Ba2 Cu1 Hg1 O4 in P4/mmm, Li replacing Cu, 1 of 4 replaced
functional: MACE-MPA-0 (machine-learned potential)
energy of substitution: -2.1 eV

aluminium arsenide (AlAs), Mg replacing Al, 1 of 16 replaced
functional: DFT-PBE
computed width of the largest electronic gap close to EF: 1.495 eV
computed energy gap between occupied and unoccupied states: 0.000 eV
experiment: undoped AlAs (F-43m): band gap 2.16 eV

Mo1 O1 Se1 in P213, In replacing Mo, x_In = 12.5%
functional: DFT-r2SCAN
DOS near EF (about ±0.4 eV): 0.718 states/eV per atom

In1 N2 Y1 in R-3m, S replacing N, 1 of 14 replaced
functional: DFT-PBEsol
lattice constant a: 3.436 Å
cell length c: 16.31 Å
mean dopant-site bond length (CN = 6): 2.599 Å
change in average atomic volume: 3.870 %

zinc-blende GaP in F-43m, (110) surface, 7.7 Å film
functional: rSCAN
conduction band minimum below the vacuum level: 4.2 eV
experiment: electron affinity 3.45 eV (single crystal, (110) face, cleaved surface, approximate preliminary value, photoemission)

Ge3 Si2 Sn1 in P3m1, neutral antisite Si on the Ge sublattice (next to 1 Si and 3 Sn), supercell size: 24 atoms
functional: DFT-PBEsol
DOS near EF (about ±0.4 eV): 0.083 states/eV per atom

Sb2 Se1 Te2 in R3m, nanosheet, 3 layers thick
functional: DFT-HSE06
computed band-gap energy: 0.2 eV
experiment: bulk Sb2 Se1 Te2 (R-3m): band gap 0.34 eV (296 K, optical transmission)

Ca1 I1 Sb1 Sr1 in P4/mmm, (110) slab, 16.5-Å-thick slab
functional: PBE+D3(BJ)
remark: doubtful: it includes the strain energy of another functional's geometry
surface energy γ: 0.4 J/m²

elemental sulfur (S) in Pm-3m, (11-20) slab, 5.3-Å-thick slab
functional: DFT-PBEsol
vacuum work function: 5.2 eV
experiment: S (Fddd): work function 5.4 eV

Mo1 N2 Ti3 in Imm2, (010) slab, 6.2-Å-thick slab
functional: DFT-PBEsol
surface energy γ: 2.1 J/m²

HfZrO4 in P21, (100) surface, 10.1 Å film
functional: LAK
E_vac − E_VBM: 7.5 eV

TiNbO4 in P21/c, (001) surface, 10.2 Å film
functional: DFT-PBE
computed band-gap energy: 0.0 eV

Cu6 Zn1 in R-3m
functional: DFT-PBEsol
cell volume per atom: 12 Å^3/atom

NiAs-type palladium monoantimonide, Pt replacing Pd, 1 of 16 replaced
functional: PET-MAD-S 1.6 (machine-learned potential)
energy of substitution: 0.0 eV

Mg1 O2 Zn1 in P4/mmm, (110) slab, 10.6-Å-thick slab
functional: DFT-r2SCAN
remark: doubtful: it includes the strain energy of another functional's geometry
surface energy γ: 1.0 J/m²

Ni1 P3 Si2 in Imm2, (100) slab, 10.5-Å-thick slab
functional: DFT-r2SCAN
remark: doubtful: it includes the strain energy of another functional's geometry
surface energy γ: 1.1 J/m²

B4 Ir1 Mn1 in Pmm2
functional: DFT-PBE
bulk modulus K: 286 GPa

boron antimonide (BSb), neutral Sb vacancy in a sheet, boron-rich, 32 atoms/cell
functional: DFT-PBEsol
remark: doubtful
formation enthalpy: 2.7 eV

MnSiSb2 in P3m1, (11-20) surface, 6.0 Å film
functional: DFT-PBEsol
computed band-gap energy: 0.0 eV

Cd1 Mg4 Se5 in R3m, (11-20) slab, 8.5-Å-thick slab
functional: LAK
conduction band minimum below the vacuum level: 3.5 eV

Ge6 Nb1 Ta2 in C222, vanadium replacing Ta, 1 of 8 replaced
functional: DFT-r2SCAN
DOS near EF (about ±0.4 eV): 0.332 states/eV per atom

Ag1 Al1 Co1 Pt1 in F-43m
functional: DFT-PBEsol
remark: doubtful
total magnetic moment per atom: 0.2 μB per atom

YScInN3 in I4mm
functional: DFT-PBE
remark: doubtful
electron effective mass m*: 0.31 m0

wurtzite cadmium(II) selenide in P63mc, S replacing Se, 1 of 18 replaced
functional: DFT-PBEsol
lattice constant a: 4.298 Å
cell length c: 7.013 Å
mean dopant-site bond length (CN = 4): 2.545 Å
change in average atomic volume: -0.701 %